Q: What does HSE06 hybrid DFT give for GaAl2As3 (#9)?
A: The calculated band gap is 2.08 eV.

Q: What does r²SCAN+rVV10 give for TaNb2Bi (#129)?
A: The shear modulus is 30 GPa and the Young's modulus is 79 GPa.

Task: estimate the r²SCAN+rVV10 result for the (1 0 -1) surface plane of GaAsO3 (#15).
Answer: surface energy 0.81 J/m²

Task: estimate the r²SCAN+U+rVV10 result for Gd2CuO4 (#139).
Answer: volume 12.7 Å³ per atom
When it is measured, the volume is 12.85 Å³/atom (diffraction).

Task: estimate the r2SCAN meta-GGA result for PbSnO3 (Imma).
Answer: shear modulus 73 GPa and Young's modulus 191 GPa

Q: What does r2SCAN meta-GGA give for TiPd5In4 (#65) (remark: the magnetic order is undecided)?
A: The largest atomic moment is 0.34 μB, the magnetisation is 0.00 T, the size of the spin polarisation at Fermi level is 0.00 % and the lead of parallel spins over the best other order is -1 meV per magnetic atom.

Task: estimate the HSE06 hybrid DFT result for Cs2AgYF6 (#225).
Answer: calculated band gap 5.29 eV

Task: estimate the r2SCAN meta-GGA result for Ba8Bi3AsSe2 (#5).
Answer: magnetic moment 0.00 μB per atom